Simulation summary

With MS2, we obtain for a neutral Se vacancy in LiAlSe2 (R-3m) (28-atom cell) a calculated widest band gap in the vicinity of the Fermi level of 1.557 eV and a calculated electronic gap between occupied and empty levels of 1.557 eV. In the lab, undoped LiAlSe2 (Pna21) shows a band gap of 3.6 eV (powder, optical band gap).

Calculations on a (010) slab of Cd<sub>3</sub>SeTe<sub>2</sub> (#44) (film thickness 20.6 Å) with HSE06@PBE yield a calculated min. direct gap of 1.492 eV.